Computed values

| compound | symmetry | case | method | volume [Å³ per atom] | experiment |
|---|---|---|---|---|---|
| cubic TaBiBa2O6 | - | - | AM05 | 15.8 | - |
| MoP2 | Cmc21 | (001)-plane biaxial strain: -0.8% | SG4 | 14.1 | - |
| TiC | P63/mmc | 8 GPa | PBEsol | 10.2 | TiC (Fm-3m) at ambient pressure: volume = 10.13 Å³/atom (diffraction) |
| SnAu3 | Fm-3m | - | LDA | 18.2 | - |
| In2RhV5 | P-4m2 | - | PET-OMat-S (machine-learned potential) | 15.4 | - |
| Ag6SbPTe6 | R3m | - | MACE-MPA-0 (machine-learned potential) | 29.3 | - |
| Cu6AgRh | Pmm2 | - | HSE06 | 13.0 | - |
| Pd3Si4 | C2/m | - | r2SCAN | 15.8 | - |